First-principles data

Task: estimate the LDA result for Bi2TiAlO6 in I4/m, No. 87 (at 6 GPa).
Answer: lattice constant a 5.276 Å, lattice constant c 7.761 Å, density 9.051 g/cm³, mean distance to the nearest neighbour 1.998 Å, shortest distance from Ti to its first shell of neighbours 1.941 Å and longest distance from Ti to its first shell of neighbours 1.976 Å

In experiments on Cs2LiInCl6 (R-3m), the highest zone-centre phonon is 321 cm⁻¹ (powder, Raman).
Q: What does PBE give for Cs2LiInCl6 in Fm-3m (remark: without LO-TO splitting)?
A: The highest zone-center phonon is 260 cm-1.

Task: estimate the HSE06@PBE result for ordered In0.5Ga0.5S in P-6m2, No. 187.
Answer: calculated band gap 1.9 eV

Task: estimate the MACE-MPA-0 (machine-learned potential) result for Cs2HgS2 in Pbam, No. 55 (biaxially strained by -2.4% in the (010) plane).
Answer: volume 38 Å³/atom

Q: What does PET-OMAD-S (machine-learned potential) give for GaAlAsSb in I2_12_12_1, No. 24 (remark: without LO-TO splitting)?
A: The highest zone-center phonon is 344 cm-1.

Task: estimate the rVV10 result for dinickel germanide (Ni2Ge) in P6_3/mmc, No. 194 (at 5 GPa).
Answer: density of states within about 0.2 eV of the Fermi level 0.591 states/eV per atom

Task: estimate the PBEsol result for BeZn3Te4 in P3m1, No. 156 (shear strain of +1.8% between the [1-100] and [0001] directions).
Answer: energy relative to the unstrained cell 0.582 meV/atom and shear stress 0.389 GPa

Q: What does PBEsol give for BaW6O18 in P6mm, No. 183 (biaxially strained by -3% in the (0001) plane)?
A: The volume is 14 Å³/atom.

Task: estimate the PBE result for Pt2Al9 in P2_1/c, No. 14 (biaxially strained by +2.25% in the (001) plane).
Answer: density of states within about 0.4 eV of the Fermi level 0.286 states/eV per atom

Task: estimate the EAM (force field) result for Ni5Au3 in I4/mmm, No. 139.
Answer: elastic constant C44 66.76 GPa

Task: estimate the PBE result for wurtzite GaAs in P63mc.
Answer: elastic constant C44 31.67 GPa

Task: estimate the PET-OMat-S (machine-learned potential) result for MnP4 in I4/mmm (started as I4/mmm) (remark: not the ground state).
Answer: lowest optical phonon at the zone centre (negative if imaginary) -216.8 cm⁻¹

Q: What does PET-OMAD-S (machine-learned potential) give for In2AlPAs2 in P3m1, No. 156?
A: The formation energy is -0.3 eV/atom.

Task: estimate the GW (G₀W₀@PBE) result for sodium sulphide (Na2S) in P6_3/mmc, No. 194.
Answer: calculated band gap 3.1 eV

Task: estimate the revTPSS result for ZrVN2 in P4/mmm, No. 123.
Answer: magnetic moment 0.4 μB/atom

Task: estimate the HSE06 result for ordered InSe0.5S0.5 in P-6m2, No. 187.
Answer: calculated band gap 1.1 eV

As measured, Si (diamond, Fd-3m) has a highest zone-centre phonon of 520.2 cm⁻¹ (single crystal, 298 K, Raman scattering).
Q: What does GFN1-xTB (tight binding) give for beta-tin Si in I41/amd (remark: without LO-TO splitting)?
A: The highest zone-center phonon is 291 cm-1.

As measured, unstrained KLiTe (P4/nmm) has a volume of 30.12 Å³/atom (diffraction).
Task: estimate the SevenNet-l3i5 (machine-learned potential) result for KLiTe in P4/nmm, No. 129 (biaxially strained by +1% in the (001) plane).
Answer: volume 31 Å³/atom

Task: estimate the WC result for ZrGeHf2O8 in P3, No. 143 (at 8 GPa).
Answer: calculated smallest direct gap 4.611 eV

As measured, unstrained MnSiN2 (Pna21) has a volume of 10.83 Å³/atom (diffraction).
Q: What does SevenNet-0 (machine-learned potential) give for manganese silicon nitride (MnSiN2) in Pna2_1, No. 33 (biaxially strained by +2.4% in the (001) plane)?
A: The volume is 11 Å³/atom.

In the lab, AgPt3 (Pm-3m) shows a volume of 14.83 Å³/atom (diffraction).
Q: What does PBEsol give for L12 AgPt3 in Pm-3m, No. 221?
A: The volume is 15 Å³/atom.

Q: What does PBE give for Sc2InGaO6 in P-3m1 (-2% biaxial strain in the (0001) plane)?
A: The calculated band gap is 2.5 eV.

Task: estimate the PET-OMat-S+D3(BJ) (machine-learned potential) result for Sc4CdAs4S in R3m, No. 160.
Answer: formation energy -0.8 eV/atom

Task: estimate the PET-MAD-S 1.6 (machine-learned potential) result for alpha-molybdenum monoboride (uniaxial [100] strain of +2%).
Answer: energy relative to the unstrained cell 4.561 meV/atom and uniaxial stress, positive in tension 7.037 GPa